W-Ru-Fe compound W$_2$RuFe$_3$ (space group Ama2), -0.5% equibiaxial strain in (010) | DFT (PBEsol) | magnetization M: 0.4 μB/atom
CsCl-type CoSi (space group Pm-3m) | r2SCAN meta-GGA | magnetization M: 0.5 μB/atom
Co-Pd-Mn compound CoPdMn (space group I4mm) | DFT (PBE) (remark: not the ground state) | magnetization M: 1.9 μB/atom
cadmium manganese oxide (CdMnO$_2$) (space group C2/m), +1.6% strain applied along the [100] axis | WC | magnetization M: 0.0 μB/atom
B2 NiMn (space group Pm-3m) | DFT (PBEsol) | magnetization M: 2.2 μB/atom
Ir-Ag compound IrAg (space group P-6m2), in the CoAg lattice | DFT (PBE) | magnetization M: 0.0 μB/atom
B4 Co1 Ir10 Mg4 Ni1 (space group P4/m) | r2SCAN meta-GGA | magnetization M: 0.2 μB/atom
HfVSSe3 (space group P3m1), +1% uniaxial strain along [1-100] | PBE+D3(BJ) | magnetization M: 0.2 μB/atom
α-BiFeO$_3$, under 2.5 GPa pressure | HSE06 hybrid DFT | magnetization M: 0.0 μB/atom; vs experiment: BiFeO3 (perovskite): saturation moment per atom = 0.01 μB (in a saturating field, 5 K, weak ferromagnetism of canted antiferromagnet, epitaxial film, SQUID magnetometry)
barium cobalt sulfide (BaCoS$_2$) (space group P4/nmm) | revPBE | magnetization M: 0.0 μB/atom
Mn-Fe-Ni compound MnFeNi$_6$ (space group P4/mmm) | DFT (PBE) | magnetization M: 1.2 μB/atom
lanthanum manganese ruthenium silicide (LaMnRuSi$_2$) (space group I-4m2), +3% strain applied along the [100] axis | r2SCAN meta-GGA | magnetization M: 0.5 μB/atom
full-Heusler FeCo$_2$In | DFT (PBEsol) | magnetization M: 1.3 μB/atom
manganese oxide (MnO$_2$) (space group P4$_2$nm), -1.5% equibiaxial strain in (001) | DFT (PBE) | magnetization M: 0.0 μB/atom
Ca2 Ge2 Mn1 O8 (space group P4bm) | PBE+U | magnetization M: 0.0 μB/atom
Ba2NiSi2O7 (space group P21212) | r2SCAN meta-GGA | magnetization M: 0.2 μB/atom
scandium bismuth iron oxide (ScBi$_2$FeO$_6$) (space group R3), -1.5% strain applied along the [0001] axis | HSEsol (remark: not the ground state) | magnetization M: 0.5 μB/atom
cobalt nickel oxide (CoNi$_3$O$_4$) (space group Cmmm), +3% strain applied along the [001] axis | AM05 | magnetization M: 0.9 μB/atom
FePt2Au (space group P4/mmm) | rSCAN (remark: not the ground state) | magnetization M: 1.1 μB/atom
L10 FeNi (space group P4/mmm) | DFT (PBEsol) | magnetization M: 1.6 μB/atom; vs experiment: Fe0.5Ni0.5 (alloy, Fm-3m): saturation moment per atom = 1.65 μB (magnetisation)
cubic perovskite BaRuO$_3$ (space group Pm-3m), under 6 GPa pressure | DFT (PBEsol) | magnetization M: 0.2 μB/atom; vs experiment: BaRuO3 (3C cubic perovskite, Pm-3m) at ambient pressure: saturation moment per atom = 0.16 μB
vanadium tin sulfide (VSnS$_4$), freestanding sheet, biaxial strain ε$_∥$ = +2% | DFT (PBEsol) | magnetization M: 0.1 μB/atom
TmNiP (space group F-43m) | r2SCAN meta-GGA | magnetization M: 0.6 μB/atom
L12 Fe$_3$Al | vdW-DF | magnetization M: 1.7 μB/atom; vs experiment: Fe3Al (Fm-3m): saturation moment per atom = 1.3 μB